Computed values

triclinic In3AlP2Bi2 in P1 by PBEsol → V/N 29.5 A^3/atom
trigonal In3CuSc2 in P3m1 by HSE06 → density of states within about 0.2 eV of the Fermi energy 0.176 states/eV per atom, Hill shear modulus 45.65 GPa, E_VRH 113.3 GPa, elastic stiffness c11 143.1 GPa, elastic stiffness c12 60.96 GPa, elastic stiffness c13 37.72 GPa
Ta4Nb3W in P4/mmm, +1.6% uniaxial strain along [100] by r2SCAN → calculated E_gap 0.00 eV
tetragonal CoSc2Mg2 in I4/mmm, at p = 2 GPa by LDA → V/N 18.1 A^3/atom
tetragonal AuNi2Ta2 in P4/mbm by SevenNet-l3i5 (machine-learned potential) → elastic stiffness c44 65.24 GPa, isotropic Poisson ratio (VRH) 0.371, isotropic aggregate VP 4.396 km s⁻¹, S-wave velocity of the polycrystalline material 1.993 km s⁻¹, θD from elastic constants 271.3 K
Sc3Ga3WO12 in R3 by OFR2 → calculated minimum vertical band gap 3.534 eV
Ta4IrAu3Al4 in Amm2, at 10 GPa by TASK → density of states within about 0.4 eV of the Fermi energy 0.429 states/eV per atom
trigonal Cu2Mg2Ca3P4 in P-3m1 by EV93 → calculated E_gap 0.49 eV
orthorhombic silver thioarsenate in Pmn21, -1% biaxial strain parallel to (100) by PBEsol → V/N 21.6 A^3/atom; vs measured: unstrained Ag3AsS4 (Pmn21): volume 22.33 Å³/atom (diffraction)
tetragonal GaFeZr4 in P4/mcc by PBEsol → V/N 18.9 A^3/atom
cubic Ca3SrPo4 in Pm-3m by PET-MAD-S 1.6 (machine-learned potential) → bulk elastic modulus 37 GPa
tetragonal GaZn7Ba2 in P-4m2 by PET-OMat-S (machine-learned potential) → bulk elastic modulus 39 GPa
monoclinic Cd3SbBr3 in Pm, cell parameters taken from Cd3SbI3 by r2SCAN → average distance from each atom to its closest neighbor 2.740 Å, average distance from the Br site to its first coordination shell 2.821 Å
hexagonal palladium monosilicide in P63/mmc, at p = 3 GPa by HSE06 (remark: doubtful: it includes the strain energy of another functional's geometry) → enthalpy difference with respect to the Pnma structure 193.2 meV/atom
Ca2Ag3Ga in R-3m by SevenNet-l3i5 (machine-learned potential) → bulk elastic modulus 57 GPa
Ta2WVTe8 in P3m1, +0.8% biaxial strain in the (0001) plane by HSE06 → calculated E_gap 0.00 eV
yuanjiangite (SnAu), +1% biaxial strain parallel to (0001) by PBEsol → density of states within about 0.2 eV of the Fermi energy 0.332 states/eV per atom, ⟨vF⟩ 11.49 10⁵ m/s, strain energy 2.001 meV/atom, mean biaxial stress (tension positive) 1.571 GPa
cubic Ga3ScN4 in P-43m, cell parameters taken from ScAl3N4 by r2SCAN0 → calculated E_gap 5.12 eV
trigonal IrTeF in P3m1 by PET-MAD-S 1.6+D3(BJ) (machine-learned potential) → V/N 18.6 A^3/atom
tetragonal Ni2Ca2O5 in P4/mmm, +3.6% biaxial strain parallel to (110) by HSEsol → V/N 11.2 A^3/atom
orthorhombic Pb7Lu3 in Cmmm by PBEsol → bulk elastic modulus 58 GPa
hexagonal Ag2Ca in P6/mmm by PBEsol+D3(BJ) (remark: doubtful: it relaxed to a cell whose proportions differ from the given one's by over 8%) → bulk elastic modulus 62 GPa
trigonal Zn3Mg3S2Se4 in P3m1, at p = 2 GPa by PET-OMat-S+D3(BJ) (machine-learned potential) → V/N 22.3 A^3/atom
orthorhombic Ni5Si in Pmmn, (100)-layered antiferromagnetic order by PBEsol → density of states within about 0.4 eV of the Fermi energy 1.252 states/eV per atom, largest local spin magnetic moment μ_spin 0.000 μB, total energy relative to the FM-initialised calculation 0.10 meV per Ni atom